Calculated properties

Formula  Theory  Remark  Top optical phonon [cm⁻¹]  observed
moissanite-6H (SiC)  GGA-PBEsol  without LO-TO splitting  933  SiC (3-layer polytype, F-43m): highest zone-centre phonon = 795 cm⁻¹ (Raman)